Calculated properties

compound	space group	case	theory	ΔG_pbx (pH 14, 1.6 V) [eV/atom]	fraction of non-O, non-H atoms dissolved or released as gas at pH 14 and 1.6 V [%]	volume of oxygen-bearing solid decomposition products relative to the original volume at 1.6 V and pH 14
Mg₂Ni₃GaO₈	R3m, No. 160	pH: 14	a Pourbaix diagram (r²SCAN, with tabulated energies of ions and oxides)	0.09	17	1.3